Computed values

1. matlockite-type strontium fluoride chloride: MS2 isotropic modulus of rigidity 27.3 GPa, isotropic Young's modulus 70.2 GPa, ν (polycrystalline) 0.286, single-crystal elastic constant C11 95.2 GPa, single-crystal elastic constant C12 28.7 GPa, single-crystal elastic constant C13 42.0 GPa; vs expt.: C11 93.8 GPa (ultrasonic and Brillouin scattering), C12 29.6 GPa (ultrasonic and Brillouin scattering)